Simulation summary

At the HSE06 level, W2Nb2S4TeSe3 in Pm shows an electronic DOS in a window of about ±0.4 eV centered on the Fermi energy of 0.273 states/eV per atom.
According to PET-MAD-S 1.6 (machine-learned potential), CdHg4Se2Te3 in I-4m2 has a bulk modulus B0 of 41 GPa.
At the SCAN level, TiAg2In in P4mm shows a ΔEf of -0.08 eV/atom.
At the PET-OMAD-S (machine-learned potential) level, MgZn2O3 in Immm shows an average volume per atom of 9.6 A^3/atom.
According to PET-OMat-S (machine-learned potential), Cu7Ga in Fm-3m has a Hill shear modulus of 45.06 GPa, a polycrystalline Young's modulus (Hill) of 121.5 GPa, an elastic stiffness coefficient c11 of 164.8 GPa, an elastic stiffness coefficient c12 of 118.0 GPa, an elastic stiffness coefficient c44 of 69.72 GPa and a ν (Hill average) of 0.348.
At the PBEsol level, Ba2PbV6O18 in C222 shows a θD from the mean sound velocity of 297.5 K.
According to r2SCAN+D3(BJ), 1T-PdS2 (in the unit cell of PdSe2) has an electronic DOS in a window of about ±0.2 eV centered on the Fermi energy of 0.278 states/eV per atom and a mean carrier speed at the Fermi energy of 3.182 10⁵ m/s.
According to PET-OMAD-S (machine-learned potential), In5AlP5As in P3m1 has an average volume per atom of 25.0 A^3/atom.
At the BLYP level, AuCu in I4_1/amd shows an average volume per atom of 16.3 A^3/atom. Experimentally, AuCu (P4/mmm) has a volume of 14.39 Å³/atom (diffraction).
According to r²SCAN, SrMgZn2F8 in Cmmm (+2.4% isotropic strain within the (001) plane) has an average volume per atom of 13.4 A^3/atom.
According to optB88-vdW, TiCuZnIn in Pmmm has an average volume per atom of 16.3 A^3/atom.
According to r²SCAN, In4AlAs5 in I-4 has a ΔEf of -0.44 eV/atom.
According to PBEsol, Pb3Ge2Se2Te3 in Imm2 (in the unit cell of Pb3Sn2Se2Te3) has a lowest ω_opt(Γ) (< 0 if imaginary) of -109.5 cm-1.
At the GFN1-xTB (tight binding) level, ZrRu3O8 in Immm shows an average volume per atom of 10.8 A^3/atom.
At the HSE03 level, BaHfIrAl in F-43m shows a calculated Eg of 0.38 eV.
According to r²SCAN, Ti2CoNi3Al6 in I4mm has a ΔEf of -0.57 eV/atom.